DFT results

rigid-ion Morse (force field) gives cubic perovskite BaTiO3 an incompressibility of 163 GPa. Experimentally, it has a bulk modulus of 200 GPa (cubic perovskite).

DFT (PBEsol) gives LuNiZnIn (F-43m, #216) an incompressibility of 103 GPa.

DFT (PBE) gives IrRhZnGe (F-43m) an incompressibility of 200 GPa.

SevenNet-l3i5 (machine-learned potential) predicts that Zr2PtZn (P4mm, #99) has an incompressibility of 132 GPa.

r2SCAN meta-GGA gives Be9Mg2Ga (P-62m, #189) an incompressibility of 85 GPa.

MACE-MPA-0 (machine-learned potential) predicts that Ga6AsP2Sb3 (P31m) has an incompressibility of 58 GPa.

PET-OMAD-S (machine-learned potential) predicts that Nb4CN4 (I4/m) has an incompressibility of 261 GPa.

MEAM (force field) predicts that FeCoNi (I4mm, #107) has an incompressibility of 193 GPa. As measured, FeCoNi (alloy, Fm-3m) has a bulk modulus of 177 GPa (from single-crystal sound velocities).

MACE-MPA-0 (machine-learned potential) predicts that Zn4TeSeO2 (P-42m, #111) has an incompressibility of 75 GPa.

DFT (PBEsol) gives AlInGa2O6 (R3, #146) an incompressibility of 203 GPa.

DFT (PBEsol) gives In2AlGaS3Se (Pm, #6) an incompressibility of 34 GPa.

DFT (PBEsol) predicts that Hg4S2TeSe (Pm) has an incompressibility of 51 GPa.

PET-OMat-S+D3(BJ) (machine-learned potential) gives InAlSe3 (R3c, #161) an incompressibility of 69 GPa.

DFT (PBEsol) gives MgCd3ZnTe5 (R3m, #160) an incompressibility of 42 GPa.

SevenNet-0 (machine-learned potential) predicts that Zn2SeTe (P3m1, #156) has an incompressibility of 46 GPa.

MACE-MPA-0 (machine-learned potential) predicts that LaYTa2O8 (C2, #5) has an incompressibility of 138 GPa.

PBE+D3(BJ) predicts that Al4TeSSe2 (P3m1, #156) has an incompressibility of 31 GPa.

DFT (PBE) gives Y2ScAlN4 (R-3m, #166) an incompressibility of 179 GPa.

MACE-MPA-0 (machine-learned potential) gives BaCo2AsPO8 (R3, #146) an incompressibility of 67 GPa.

PET-MAD-S 1.6+D3(BJ) (machine-learned potential) gives Zn2PBr (P3m1) an incompressibility of 39 GPa.

MACE-MPA-0 (machine-learned potential) gives CoNiAl2 (P2_1, #4) an incompressibility of 156 GPa.

MACE-MPA-0 (machine-learned potential) gives CoAgCu2 (Pmm2, #25) an incompressibility of 125 GPa.

SevenNet-0+D3(BJ) (machine-learned potential) predicts that K3RbNi2O4 (Amm2, #38) has an incompressibility of 30 GPa.

PET-MAD-S 1.6 (machine-learned potential) predicts that Cu6AlSn (Pmm2, #25) has an incompressibility of 121 GPa.